compound	space group	functional	remark	result	lab value
thallium(I) telluride	C2/c	vdW-DF2	it relaxed far from the starting structure	lattice parameter along the a axis 17.091 angstrom; b 9.643 angstrom; lattice constant c 33.251 angstrom; lattice angle β 100.37 degrees	-
Re3B	Cmcm	MS2	-	lattice parameter along the a axis 2.878 angstrom; b 9.306 angstrom; lattice constant c 7.258 angstrom	a = 2.89, b = 9.313, c = 7.258 Å (diffraction, on the paper's own axes)
CuHg(SeO3)2	P21/c	PBE0	-	lattice parameter along the a axis 7.566 angstrom; b 10.758 angstrom; lattice constant c 7.567 angstrom; lattice angle β 95.41 degrees	-
spinel zinc thiochromite	Fd-3m	BEEF-vdW	-	lattice parameter along the a axis 10.098 angstrom	a = 9.98 Å (spinel)
hexagonal rhenium diboride	-	r2SCANh	-	lattice parameter along the a axis 2.894 angstrom; lattice constant c 7.452 angstrom	a = 2.9, c = 7.478 Å (diffraction)
α-ThSi2-type LaSi2	I41/amd	rVV10	-	lattice parameter along the a axis 4.377 angstrom; lattice constant c 13.935 angstrom	a = 4.322, c = 13.86 Å (α-ThSi2 type)
Ni3Si	Pm-3m	PBE	-	lattice parameter along the a axis 3.506 angstrom	a = 3.504 Å (Cu3Au type)
CoP3	Im-3	vdW-DF2	-	lattice parameter along the a axis 7.974 angstrom	a = 7.707 Å (skutterudite, 298 K)
antifluorite Li2Se	Fm-3m	r2SCAN0	-	lattice parameter along the a axis 5.969 angstrom	a = 6.005 Å (antifluorite)
W5B21	P63/m	r2SCAN	-	lattice parameter along the a axis 8.969 angstrom; lattice constant c 6.346 angstrom	-
D022 VNi3	-	HSEsol	-	lattice parameter along the a axis 3.450 angstrom; lattice constant c 7.081 angstrom	a = 3.54, c = 7.22 Å (D0_22)
NaCeP2Se6	P21/c	HSE06+D3	-	lattice parameter along the a axis 11.947 angstrom; b 7.566 angstrom; lattice constant c 11.487 angstrom; lattice angle β 112.00 degrees	-
KTiO(AsO4)	Pna21	PBE+D3	-	lattice parameter along the a axis 13.185 angstrom; b 6.605 angstrom; lattice constant c 10.794 angstrom	a = 13.138, b = 6.582, c = 10.787 Å (diffraction, on the paper's own axes)
niobium triselenide	P21/m	PBEsol	-	lattice parameter along the a axis 10.071 angstrom; b 3.453 angstrom; lattice constant c 15.473 angstrom; lattice angle β 108.94 degrees	-
rutile tin dioxide	P42/mnm	B3LYP	-	lattice parameter along the a axis 4.801 angstrom; lattice constant c 3.215 angstrom	a = 4.738, c = 3.188 Å (rutile, 299 K, X-ray diffraction)
B2 LuPd	-	LDA	-	lattice parameter along the a axis 3.348 angstrom	a = 3.415 Å (diffraction)
rocksalt lanthanum nitride	-	r2SCAN	-	lattice parameter along the a axis 5.307 angstrom	a = 5.3 Å (NaCl type)
famatinite-type Cu3SbSe4	-	r2SCAN	-	lattice parameter along the a axis 5.660 angstrom; lattice constant c 11.280 angstrom	a = 5.649, c = 11.243 Å (tetragonal permingeatite, ceramic, XRD)
CoCO3	R-3c	PBE	-	lattice parameter along the a axis 4.690 angstrom; lattice constant c 15.042 angstrom	a = 4.658, c = 14.958 Å (calcite type (cobalticalcite), 299 K, X-ray diffraction)
LiAl(PO4)(OH)	P-1	HSE06	-	lattice parameter along the a axis 5.034 angstrom; b 5.196 angstrom; lattice constant c 7.055 angstrom; angle between the b and c axes 106.56 degrees; lattice angle β 109.27 degrees; interaxial angle gamma 97.90 degrees	a = 5.18, b = 7.15, c = 5.04 Å (triclinic montebrasite, structure determination from earlier work, on the paper's own axes)
B2 ScAl	-	HSEsol	-	lattice parameter along the a axis 3.342 angstrom	a = 3.388 Å
monoclinic HfO2	P21/c	r2SCAN	-	lattice parameter along the a axis 5.114 angstrom; b 5.181 angstrom; lattice constant c 5.296 angstrom; lattice angle β 99.49 degrees	a = 5.117, b = 5.175, c = 5.291 Å (on the paper's own axes)
Na2Ti2As2O	I4/mmm	r2SCAN+D3	-	lattice parameter along the a axis 4.045 angstrom; lattice constant c 15.002 angstrom	a = 4.079, c = 15.316 Å (anti-K2NiF4 type, 280 K, powder neutron diffraction)
monoclinic arsenic telluride	-	rVV10	-	lattice parameter along the a axis 14.585 angstrom; b 4.138 angstrom; lattice constant c 10.226 angstrom; lattice angle β 96.48 degrees	a = 14.4 Å (300 K, on the paper's own axes)